Computed values

1. NiCo₄Ge [P6̄m2]: MS2 electronic density of states near the Fermi level (within about 0.2 eV) 0.841 states/eV per atom, DOS spin polarization near EF -49.27 %, max. atomic spin moment ms 1.844 Bohr magnetons
2. TaAlSr₂Te₆ [C2/m]: PBEsol (remark: doubtful) electronic density of states near the Fermi level (within about 0.2 eV) 0.265 states/eV per atom
3. GaB₂PAs₂ [P3m1]: optB88-vdW electronic density of states near the Fermi level (within about 0.2 eV) 0.084 states/eV per atom
4. Mg₂AuNi [P4/mmm], (110) in-plane biaxial strain of +0.5%: optB86b-vdW electronic density of states near the Fermi level (within about 0.2 eV) 0.459 states/eV per atom, average vF 6.772 10⁵ m/s
5. TaNb₃CN₂ [I4mm], under 6 GPa: LDA electronic density of states near the Fermi level (within about 0.2 eV) 0.457 states/eV per atom
6. face-centered cubic cobalt: PBE electronic density of states near the Fermi level (within about 0.2 eV) 1.173 states/eV per atom, average vF 3.730 10⁵ m/s, DOS spin polarization near EF -73.61 %, max. atomic spin moment ms 1.688 Bohr magnetons, modulus of rigidity (Hill average) 104.9 GPa, polycrystalline Young's modulus (Hill) 271.2 GPa; vs lab value: Young's modulus 199.7 GPa (β (fcc), 298 K); Co (P63/mmc): shear modulus 76.532 GPa; Co (cubic close-packed (fcc), nanocrystalline, Fm-3m): ordered moment 1.8 μB (film, 21.6 nm, for Co, 300 K, SQUID magnetometry)
7. BiIn₂Pd₂ [P3m1], fixed Ni₂In₂Bi cell: revPBE electronic density of states near the Fermi level (within about 0.2 eV) 0.423 states/eV per atom
8. Zr4TaC5 [I4/mmm], +0.8% uniaxial strain along [100]: PBE electronic density of states near the Fermi level (within about 0.2 eV) 0.199 states/eV per atom
9. PbHfCSn [R3m]: rev-vdW-DF2 electronic density of states near the Fermi level (within about 0.2 eV) 0.276 states/eV per atom
10. ZrPt2Se6 [P-3m1], on the lattice of TiPt2Se6: PBE electronic density of states near the Fermi level (within about 0.2 eV) 0.160 states/eV per atom
11. Hf₃TiC₃N [R3m]: PBEsol electronic density of states near the Fermi level (within about 0.2 eV) 0.194 states/eV per atom
12. CdSbSnI [Pmmn], at 1 GPa: LDA electronic density of states near the Fermi level (within about 0.2 eV) 0.371 states/eV per atom